Relaxed structures from a DFT study of Ir on Al's site in AlN (P63mc)

They can include metastable forms and reference structures, such as a clean host or a free molecule. Learned potentials proposed many of the starting structures, and made any amorphous part.

A periodic cell (Al31IrN32, charge -3, atomic moments summing to 0.8 μB), relaxed in r2SCAN with forces of up to 0.23 eV/Å left:
64
Lattice="7.7677 2.6908 -4.9791 -1.5535 8.0724 -4.9791 7.7677 2.6908 4.9791" pbc="T T T"
N 7.791 9.832 -8.04
N 4.642 9.857 -8.046
Al 6.211 8.968 -7.457
Al 3.087 8.978 -7.446
N 7.75 6.412 -5.723
N 4.637 6.29 -5.567
N 9.354 8.931 -5.557
N 3.111 8.969 -5.553
N 6.208 8.958 -5.567
N 10.917 11.64 -5.558
Al 4.736 4.495 -4.961
Al 6.24 7.099 -4.963
Al 9.273 7.09 -4.969
Al -0.016 7.23 -4.979
Al 3.092 7.185 -4.977
Al 7.788 9.822 -4.989
Al 4.655 9.851 -4.983
Al 10.874 9.861 -4.97
Al 12.463 12.63 -4.979
Ir 7.715 4.51 -4.462
N 1.559 4.482 -3.099
N 10.932 4.489 -3.054
N 3.102 7.179 -3.072
N 6.183 7.216 -3.051
N 9.327 7.202 -3.06
N 12.399 7.209 -3.109
N 7.764 9.839 -3.11
N 4.672 9.857 -3.104
N 10.861 9.877 -3.071
N 13.942 9.879 -3.106
N 4.599 4.494 -3.049
Al 3.077 3.577 -2.481
Al 6.182 3.606 -2.503
Al 9.359 3.58 -2.498
Al 1.563 6.248 -2.47
Al 4.655 6.281 -2.486
Al 7.749 6.301 -2.498
Al 10.881 6.287 -2.473
Al 3.143 8.976 -2.47
Al 6.213 8.996 -2.485
Al 9.309 8.985 -2.466
Al 12.417 8.977 -2.48
N 7.784 4.478 -2.371
N 1.735 0.792 -0.755
N 13.832 6.21 -0.755
N 6.126 3.545 -0.556
N 3.089 3.578 -0.59
N 4.658 6.28 -0.594
N 10.875 6.289 -0.584
N 7.759 6.377 -0.554
N 6.213 8.989 -0.592
N 9.326 8.964 -0.574
N 9.429 3.523 -0.549
Al 7.777 4.479 -0.246
Al 3.043 1.783 0.01
Al 4.628 4.478 -0.006
Al 10.92 4.488 -0.01
Al 6.202 7.206 -0.004
Al 9.329 7.186 0.001
N 7.769 4.481 1.758
N 10.894 4.503 1.869
Al 6.225 3.609 2.412
Al 9.31 3.594 2.422
Al 7.752 6.252 2.416
